rhombohedral Bi2RuTiO6 (space group R-3m), at 1.5 GPa / MACE-MPA-0+D3(BJ) (machine-learned potential) / average volume per atom: 12.6 Å³ per atom
hexagonal HfPdGa (space group P-62m) / DFT-r2SCAN / average volume per atom: 17.1 Å³ per atom [measured: HfPdGa (P-62c): volume = 16.99 Å³/atom (293 K, diffraction)]
orthorhombic Ag2SnS2Te (space group Cmc21), +0.5% uniaxial strain along [100] / DFT-PBEsol / average volume per atom: 26.2 Å³ per atom
tetragonal CrFePt6 (space group P4/mmm), -1.6% biaxial strain in the (110) plane / DFT-r2SCAN / average volume per atom: 14.6 Å³ per atom
orthorhombic C4H10N2O4 (space group P212121), -1% biaxial strain in the (001) plane / MACE-MPA-0+D3(BJ) (machine-learned potential) / average volume per atom: 8.1 Å³ per atom [measured: unstrained C4H10N2O4 (P212121): volume = 8.11 Å³/atom (diffraction)]
tetragonal Ta2CrCu (space group P4/mmm) / OFR2 / average volume per atom: 14.6 Å³ per atom
CoPt5Zn4 (space group P4/mmm), +1% biaxial strain in the (001) plane / DFT-r2SCAN / average volume per atom: 14.1 Å³ per atom
tetragonal PtNiAl2 (space group P4/mmm) / DFT-PBEsol / average volume per atom: 13.0 Å³ per atom